DFT results

β-cristobalite SiO₂ in Fd3̄m, No. 227, +3.6% strain along [001], no Poisson relaxation by HSE06@PBE -> calculated min. direct gap 7.067 eV; vs measured: unstrained SiO2 (P42/mnm): optical gap = 8.75 eV (single crystal, 290 K, optical absorption threshold)
CdZnCl₄, two-dimensional structure, strained +0.5% along both in-plane axes by DFT-PBE -> calculated min. direct gap 4.013 eV
In₃AlN₄ in Pm, No. 6 by HSE06@PBE -> calculated min. direct gap 1.241 eV
GeSi3O8 in C2, -2.25% biaxial strain in the (001) plane by PBE0@PBE -> calculated min. direct gap 7.564 eV